cubic diamond (C) | HSE06@PBE | calculated VBM–CBM gap 5.28 eV [experiment: band gap 5.47 eV (diamond, 300 K)]
(0 1 0)-oriented SnGeO4 surface (Cmmm, #65), 13.1 Å film | HSE06@PBE | calculated VBM–CBM gap 2.52 eV
(0 1 0)-oriented RuPdGe2 surface (Pmn21, #31), 17.4 Å film | HSE03 | calculated VBM–CBM gap 0.00 eV
BaAgCuO2 (C2/c) | r2SCAN0 | calculated VBM–CBM gap 4.02 eV
BVS4 (I-4), (100) surface, 5.0 Å film | DFT (PBE) | calculated VBM–CBM gap 0.49 eV
SnGeSi4 (Cm), (010) surface, 6.0 Å film, hydrogen-capped | HSE06 hybrid DFT | calculated VBM–CBM gap 2.20 eV
Na3CuI4 (P-43m, #215) | B3LYP | calculated VBM–CBM gap 3.94 eV
ZrTaN2 (P-3m1), (10-10) surface, 10.4 Å film | DFT (PBE) | calculated VBM–CBM gap 0.00 eV
alpha-PbO2-type SnO2 (Pbcn, #60) | PW91 | calculated VBM–CBM gap 0.72 eV [experiment: SnO2 (Pbcn): band gap 3.74 eV (film, optical transmission)]
C14 HfAl2 (P63/mmc), (10-10) surface, 9.0 Å film | DFT (PBEsol) | calculated VBM–CBM gap 0.00 eV
(1 0 0)-oriented Hg3In surface (Pmmn, #59), 5.7 Å film | DFT (PBE) | calculated VBM–CBM gap 0.00 eV
La2Ag4MgIn (P4/mmm) | SCAN | calculated VBM–CBM gap 0.00 eV
Sc2Ge2Se5 (P-3m1) | HSE06 hybrid DFT | calculated VBM–CBM gap 1.20 eV
MnP-type CrP (Pnma), (010) surface, 9.1 Å film | r2SCAN meta-GGA (remark: doubtful) | calculated VBM–CBM gap 0.00 eV
hcp Cd | WC | calculated VBM–CBM gap 0.00 eV [experiment: band gap 0 eV (a metal, no gap)]
double perovskite MgLa2TiO6 | DFT (PBE) | calculated VBM–CBM gap 3.20 eV
Janus SnSSe, sheet, 2 layers | PBE+D3(BJ) | calculated VBM–CBM gap 0.80 eV [experiment: SnSSe (alloy, P-3m1): band gap 1.59 eV (nanostructure, diffuse reflectance)]
half-Heusler TiNiSi | r2SCAN+rVV10 | calculated VBM–CBM gap 0.87 eV
(1 0 1)-oriented W2B surface (I4/mcm, #140), 9.0 Å film | DFT (PBEsol) | calculated VBM–CBM gap 0.00 eV [experiment: bulk W2B (I4/mcm): band gap 0 eV (a metal, no gap)]
(1 0 1)-oriented φ-AgIn2 surface, 4.4 Å film | DFT (PBE) | calculated VBM–CBM gap 0.00 eV [experiment: bulk AgIn2 (C16, I4/mcm): band gap 0 eV (a metal, no gap)]
alpha-quartz SiO2 (P3221, #154) | r2SCAN meta-GGA | calculated VBM–CBM gap 6.60 eV [experiment: band gap 9.0 eV (quartz, approximate)]
(0 0 1)-oriented Zr2TaC3 surface (I4/mmm, #139), 20.6 Å film | DFT (PBE) | calculated VBM–CBM gap 0.00 eV
(1 0 0)-oriented GeSiO4 surface (Pmn21, #31), 4.2 Å film | DFT-LDA | calculated VBM–CBM gap 0.28 eV
(1 0 0)-oriented ZrMoTe8 surface (P422, #89), 13.1 Å film | DFT (PBE) | calculated VBM–CBM gap 0.00 eV